cubic FeNi$_{7}$ (Fm$\bar{3}$m) by MACE-MPA-0 (machine-learned potential) → average volume per atom 11.0 Å3/atom
β-CdH$_{2}$O$_{2}$, +1.5% uniaxial strain along [11-20] by rev-vdW-DF2 → average volume per atom 10.1 Å3/atom [experiment: unstrained CdH2O2 (Cm): volume 9.85 Å³/atom (diffraction)]